2H-MoTe2 in P63/mmc, at 1 GPa by HSE06@PBE -> computed minimum direct band gap 1.482 eV [measured: MoTe2 (P63/mmc) at ambient pressure: smallest direct gap = 1.06 eV (spectroscopic ellipsometry)]